{"compound": "ordered GaAl0.5In0.5O3", "space_group": "R3", "method": "MACE-MPA-0 (machine-learned potential)", "average volume per atom [A^3/atom]": 10}
{"compound": "CaMgF4", "space_group": "I41md", "method": "LDA", "average volume per atom [A^3/atom]": 13}
{"compound": "Ta2AsP", "space_group": "Imm2", "method": "PBE", "average volume per atom [A^3/atom]": 17}
{"compound": "ordered YTa0.5Nb0.5O4", "space_group": "P1", "method": "r2SCAN+rVV10", "average volume per atom [A^3/atom]": 12}
{"compound": "rock-salt GaN", "measured": "GaN (P63mc): volume = 11.52 Å³/atom (diffraction)", "method": "revPBE+D3(BJ)", "average volume per atom [A^3/atom]": 10}
{"compound": "Cu3AgI4", "space_group": "P-43m", "method": "GFN1-xTB (tight binding)", "average volume per atom [A^3/atom]": 31}
{"compound": "ordered LiMg0.75Hg0.25", "space_group": "Im-3m", "method": "MACE-MPA-0 (machine-learned potential)", "average volume per atom [A^3/atom]": 19}
{"compound": "SrSnPb2", "space_group": "P4/mmm", "method": "WC", "average volume per atom [A^3/atom]": 30}
{"compound": "Sc5AlN6", "space_group": "C2/m", "method": "PET-MAD-S 1.6+D3(BJ) (machine-learned potential)", "average volume per atom [A^3/atom]": 11}
{"compound": "ordered BeCd0.5Zn0.5TeSe", "space_group": "Cm", "method": "PBEsol", "average volume per atom [A^3/atom]": 23}
{"compound": "ordered Cd0.25Mg0.5Zn0.25S0.75Se0.25", "space_group": "Cm", "method": "r2SCAN", "average volume per atom [A^3/atom]": 23}
{"compound": "In3P2As", "space_group": "P3m1", "method": "PBEsol", "average volume per atom [A^3/atom]": 26}
{"compound": "TaWN2", "space_group": "Cm", "method": "PET-OMat-S (machine-learned potential)", "average volume per atom [A^3/atom]": 13}
{"compound": "ordered Ge0.5Si0.5O2", "space_group": "I-4", "method": "PBE", "average volume per atom [A^3/atom]": 16}
{"compound": "AlGa3H12", "space_group": "R-3m", "method": "r2SCAN", "average volume per atom [A^3/atom]": 12}
{"compound": "ordered Rb0.5K0.5Br", "space_group": "P4/mmm", "method": "LDA", "average volume per atom [A^3/atom]": 30}
{"compound": "AgSn2", "space_group": "I4/mmm", "method": "PBE", "average volume per atom [A^3/atom]": 25}
{"compound": "ordered TiSi0.5Ge1.5", "space_group": "P2/c", "method": "LAK", "average volume per atom [A^3/atom]": 16}
{"compound": "Pb2SSe", "space_group": "Pmmn", "method": "PBE", "average volume per atom [A^3/atom]": 28}
{"compound": "ordered SrHf0.5Ti0.5O3", "space_group": "I4/m", "method": "SevenNet-0 (machine-learned potential)", "average volume per atom [A^3/atom]": 13}
{"compound": "PdSe2", "space_group": "Pa-3", "measured": "PdSe2 (Pbca): volume = 21.20 Å³/atom (diffraction)", "method": "PBE", "average volume per atom [A^3/atom]": 21}
{"compound": "CdZn4S5", "space_group": "R3m", "method": "PET-OMAD-S+D3(BJ) (machine-learned potential)", "average volume per atom [A^3/atom]": 20}
{"compound": "Ag3PO4", "space_group": "P-43n", "measured": "volume = 13.68 Å³/atom (diffraction)", "method": "SevenNet-l3i5 (machine-learned potential)", "average volume per atom [A^3/atom]": 14}
{"compound": "NbCoPb", "space_group": "F-43m", "method": "PBEsol", "average volume per atom [A^3/atom]": 18}